Ti$_2$NbHfSi$_4$ [Pmmm, orthorhombic] by PET-OMat-S (machine-learned potential) → lowest zone-center optical phonon frequency (negative if imaginary) -73.89 1/cm
CdSnCu$_2$O$_4$ [C2, monoclinic] by revPBE (remark: doubtful: it includes the strain energy of another functional's geometry) → heat of formation -0.57 eV atom⁻¹
Er$_2$VC$_2$ [Pnma, orthorhombic] by PBE → heat of formation -0.34 eV atom⁻¹
MgCu$_2$O$_4$ [I4$_1$/a, tetragonal], pressure: 3 GPa by PBE → m$_e$* 2.20 m₀
Ru$_2$CoNiSi$_8$ [Cm, monoclinic], -1% uniaxial strain parallel to [001] by r²SCAN → calculated electronic band gap 0.00 eV
Sn$_2$GeSiO$_8$ [I-4, tetragonal] by LDA (remark: doubtful: it includes the strain energy of another functional's geometry) → heat of formation -2.10 eV atom⁻¹
WZ indium phosphide by PBEsol+D3(BJ) → Debye characteristic temperature from elastic data 290.9 K [experiment: InP (zincblende, F-43m): Debye temperature = 321 K (300 K)]
LiBiO2 [P-6m2] by SevenNet-0+D3(BJ) (machine-learned potential) → cell volume per atom 15.5 Å3/atom [experiment: LiBiO2 (Ibam): volume = 14.51 Å³/atom (diffraction)]
lanthanum aluminate (LaAlO$_3$) [Imma, orthorhombic], in the unit cell of LaCoO$_3$ by TPSS → calculated electronic band gap 3.83 eV [experiment: unstrained LaAlO3 (R-3c): band gap = 5.6 eV (single crystal, optical measurement)]
Ir2ZnB2 [I4/mmm, no. 139] by PBE → cell volume per atom 11.4 Å3/atom [experiment: volume = 11.08 Å³/atom (diffraction)]
GeSi$_2$C$_2$ [R3m, rhombohedral], pressure: 6 GPa by rev-vdW-DF2 → relative change in volume ΔV/V$_0$ -6.393 %
Sn$_2$GeSe$_6$ [P-31m, trigonal] by MACE-MPA-0+D3(BJ) (machine-learned potential) → cell volume per atom 24.4 Å3/atom
ordered In$_{0.5}$Ga$_{0.5}$Te [P-6m2, hexagonal] by PBE+D3(BJ) (remark: without LO-TO splitting) → maximum zone-center phonon frequency (no LO-TO splitting) 271 1/cm
face-centered cubic silver by LDA (VWN) (remark: doubtful: it includes the strain energy of another functional's geometry) → energy per atom referenced to the R-3m structure -1.10 meV atom⁻¹
PdCoNi$_2$ [F-43m, cubic] by PBEsol → cell volume per atom 11.8 Å3/atom
ordered Ga$_{0.5}$Al$_{0.5}$P [P-4m2, tetragonal], +1% biaxial strain parallel to (001) by PBE → length of lattice vector a 3.934 Å, cell length c 5.450 Å, D$_{calc}$ 3.123 g/cm³, mean nearest-neighbour distance 2.391 Å, smallest first-neighbour distance of phosphorus 2.388 Å, longest P–X distance (X = first-shell neighbor) 2.398 Å